DFT results

Formula; Space group; Functional; Mean atomic volume [Å³ per atom]; experiment
CsGeVCl6; P312, trigonal; r2SCAN+U+rVV10; 32; -
LaPtZnGe2; P4/nmm, tetragonal; r²SCAN; 20; -
silica (SiO2); Cm, monoclinic; r²SCAN; 19; volume = 18.43 Å³/atom (298 K, diffraction)
Cs2MoBrCl5; I4mm, tetragonal; r2SCAN+U+rVV10; 30; -